Calculated properties

Formula  Symmetry  Theory  Formation energy [eV atom⁻¹]  measured
monoclinic CrS  -  DFT (PBEsol)  -0.55  formation enthalpy = -155.65 kJ/mol, or -0.8066 eV/atom (monoclinic, 298 K)
D024 ZrPd3  P63/mmc  DFT (PBEsol)  -0.87  formation enthalpy = -337.6 kJ/mol (powder, direct synthesis calorimetry)
BiO9SmW2  No. 62  DFT (PBEsol)  -2.36  -
α-BeH2  Ibam  vdW-DF3-opt2  -0.11  BeH2 (amorphous): formation enthalpy = -19 kJ/mol